When rutile SnO2 in P42/mnm is calculated with PBE+D3, the polycrystalline shear modulus G is 85.7 GPa, the isotropic modulus of elasticity E is 222 GPa, the Poisson's ratio (polycrystalline average) is 0.296, the elastic constant C11 is 219 GPa, the elastic constant C12 is 154 GPa and the elastic constant C13 is 135 GPa. Measurements on it find a shear modulus of 101 GPa (single crystal, Voigt-Reuss-Hill average of ultrasonic elastic constants), a Young's modulus of 236 GPa (298 K), a Poisson's ratio of 0.29 (298 K), a C11 of 261.7 GPa (single crystal), a C12 of 177 GPa (single crystal, ultrasonic pulse superposition) and a C13 of 156 GPa (single crystal, ultrasonic pulse superposition).
When ErPdBi in F-43m is calculated with HSE, the polycrystalline shear modulus G is 43.9 GPa, the isotropic modulus of elasticity E is 113 GPa, the Poisson's ratio (polycrystalline average) is 0.288, the elastic constant C11 is 140 GPa, the elastic constant C12 is 62.7 GPa and the elastic constant C13 is 62.7 GPa. When it is measured, the Young's modulus is 110 GPa (half-Heusler, polycrystal, spark plasma sintered, PEM).